According to r2SCAN, Bi13O20 (space group I23) has a formation enthalpy of -1.25 eV/atom. According to PBEsol, B2 PdCu (space group Pm-3m) has a formation enthalpy of -0.11 eV/atom. Experimentally, it has a formation enthalpy of -25.3 kJ/mol. According to r2SCANh, Ca7CrSi8Te8O48 (space group C2) has a formation enthalpy of -2.25 eV/atom. According to r2SCAN, MnNiAl2 (space group P4/mmm) has a formation enthalpy of -0.49 eV/atom. At the r2SCAN+rVV10 level, Mg3BiSb (space group P3m1) shows a formation enthalpy of -0.40 eV/atom. According to r2SCAN, Sc16CrAl47 (space group I4/mmm) has a formation enthalpy of -0.47 eV/atom. At the r2SCAN level, CaMg11Al (space group C2/m) shows a formation enthalpy of -0.03 eV/atom. According to r2SCAN, ordered ScTe0.5S0.5 (space group R3m) has a formation enthalpy of -1.72 eV/atom.